Computed values

According to PBEsol, ScPd5Sb (P4/mmm, no. 123) (remark: without LO-TO splitting) has a highest optical phonon frequency at Γ of 238 cm^-1.
At the r2SCAN+SOC level, VRh (Cmmm) shows a DOS within ~0.2 eV of EF of 0.589 states/eV per atom and a Fermi-surface average of vF of 3.120 10⁵ m/s.
At the B1WC level, CsTiO6Cl (P312, no. 149) (+2.4% (0001) biaxial strain, out-of-plane dimension fixed) shows a calculated direct band gap of 2.719 eV.
At the HSE06 level, WCrMo (Fmm2, no. 42) shows a mean atomic volume of 14.2 A^3/atom.
According to PBEsol, tin carbide (P3m1, no. 156) ((0001)-plane biaxial strain: +1.6%) has a strain-induced change in total energy of 8.071 meV/atom and a direction-averaged in-plane stress σip (positive for tension) of 4.929 GPa.
At the r2SCAN level, B2 IrAl (uniaxial strain ε = -2.25% along [001]) shows a mean atomic volume of 13.3 A^3/atom.
According to HSE06, K2SnSTe2 (P3m1, no. 156) (remark: without LO-TO splitting) has a highest optical phonon frequency at Γ of 210 cm^-1.
At the r2SCAN level, AgAu2TeSe3Cl (Cm) shows a density of 6.850 g/cm^3, a ⟨dNN⟩ of 2.512 Å, an a of 9.426 Å, a lattice parameter b of 8.166 Å, a c of 5.724 Å and a conventional unit cell angle β of 97.13 degrees.
According to PET-MAD-S 1.6 (machine-learned potential), Rh7Ga (Fm-3m, no. 225) (uniaxial strain ε = +2.4% along [001]) has a mean atomic volume of 13.8 A^3/atom.
According to LDA, Pt3Li2 (P-3m1, no. 164) has a DOS within ~0.2 eV of EF of 0.450 states/eV per atom.
At the HSE06 level, Cu2InGaS4 (I-4, no. 82) (remark: doubtful: it includes the strain energy of another functional's geometry) shows an E_mix (ref. CuInS2 and CuGaS2, both I-42d) of 2.461 meV/atom.
According to r2SCAN, NbW3 (Immm, no. 71) (remark: without LO-TO splitting) has a highest optical phonon frequency at Γ of 264 cm^-1.
According to HSE06, Ta3MoSi2 (Cmmm, no. 65) has a mean atomic volume of 15.8 A^3/atom.
According to r2SCAN, Zn3PdAg (C2/c, no. 15) (7.5 GPa) has a DOS within ~0.2 eV of EF of 0.260 states/eV per atom.
According to GW (G0W0@HSE06), RbTlPdF3Br (Pm, no. 6) ((001)-plane biaxial strain: +2%) has a calculated direct band gap of 4.942 eV.
At the PBEsol level, CsK2Cl3 (P-3m1) (remark: without LO-TO splitting) shows a highest optical phonon frequency at Γ of 176 cm^-1.
At the MACE-MPA-0 (machine-learned potential) level, MgYNiCu (F-43m) shows a Hill-averaged shear modulus GH of 15.13 GPa, an aggregate Young's modulus Y (VRH) of 42.18 GPa, a c11 of 100.6 GPa, a c12 of 49.39 GPa, a c44 of 10.48 GPa and a ν (Hill average) of 0.394.
According to r2SCAN, calcium-intercalated graphite (CaC6) has an electrical resistivity at 300 K of 17.8 μΩ-cm. As measured, it has a resistivity of 46 μΩ cm (in the basal plane, 300 K, dc four-probe).
According to SCAN+rVV10, Y2ScAlN4 (Pmmm, no. 47) (remark: doubtful: it includes the strain energy of another functional's geometry) has a formation enthalpy of -1.71 eV per atom.
At the MS1 level, Ni7Ge (Fm-3m) (+3.6% biaxial strain in the (001) plane, other dimensions held) shows a DOS within ~0.2 eV of EF of 0.856 states/eV per atom, a spin polarisation near the Fermi level of -61.08 % and a maximum local spin moment of 0.978 Bohr magnetons.
At the r2SCAN level, RbCdInBr6 (P312, no. 149) (remark: without LO-TO splitting) shows a highest optical phonon frequency at Γ of 185 cm^-1.
According to PBEsol, Rb2In2As2O (C2/m, no. 12) (remark: doubtful) has a relative permittivity εr (electronic contribution, averaged over directions) of 7.660 and a directionally averaged long-wavelength refractive index of 2.768.
At the HSE06 level, Cd3Hg2Zn2Se7 (R3m, no. 160) shows a calculated direct band gap of 0.836 eV.
According to r2SCAN, ordered Ga0.5Al0.5N (R3m, no. 160) ((0001)-plane biaxial strain: +3.6%) has a calculated band gap of 2.62 eV.